Simulation summary

Calculations on LiI (Fm-3m) with PET-OMAD-S (machine-learned potential) yield a volume of 25.7 Å³ per atom. When it is measured, the volume is 27.00 Å³/atom (diffraction). Calculations on rock-salt columbium carbide (Fm3̄m) (ε_biax = +2% in the (001) plane) with DFT-r2SCAN yield a density of states within about 0.2 eV of the Fermi level of 0.369 states/eV per atom, a mean Fermi velocity of 8.199 10⁵ m/s, a Drude plasma energy (mean over directions) of 7.480 eV, a Drude plasma energy (in the basal plane) of 7.432 eV, a Drude plasma energy (along c) of 7.577 eV and a resistivity times mean free path, ρλ (mean over directions) of 7.282 10⁻¹⁶ Ω m². With DFT-r2SCAN, we obtain for cubic MoTa (Pm3̄m) a resistivity at 300 K of 4.7 μΩ cm. With DFT-r2SCAN, we obtain for alpha-titanium (ε_biax = -1.6% in the (0001) plane) a resistivity times mean free path, ρλ (in the basal plane) of 13.66 10⁻¹⁶ Ω m², a resistivity times mean free path, ρλ (along c) of 10.35 10⁻¹⁶ Ω m², an energy relative to the unstrained cell of 6.142 meV/atom and a mean in-plane stress, positive in tension of -3.713 GPa. With DFT (LDA), we obtain for tetragonal Mo₃Ti (P4/mmm) a density of states within about 0.2 eV of the Fermi level of 0.759 states/eV per atom and a mean Fermi velocity of 5.754 10⁵ m/s. With DFT (LDA), we obtain for tetragonal AlIn₂P₂Sb (I4̄m2) (constrained to the Ga₂AlP₂Sb lattice) a calculated smallest direct gap of 0.646 eV. With TPSS, we obtain for orthorhombic AlGaPSb (Pmm2) a longitudinal speed of sound in a polycrystal of 5.177 km/s, a transverse speed of sound in a polycrystal of 2.980 km/s and an elastic Debye temperature of 337.6 K. With DFT-PBEsol, we obtain for half-Heusler HfPtGe (F-43m) (+1.6% uniaxial strain along [001]) a hole mass (harmonic mean over directions) of 0.306 m_e, a shear modulus (Hill average) of 65.14 GPa, a Young's modulus (Hill average) of 172.2 GPa, an energy relative to the unstrained cell of 1.742 meV/atom, a uniaxial stress, positive in tension of 2.012 GPa and a Poisson's ratio (Hill average) of 0.322.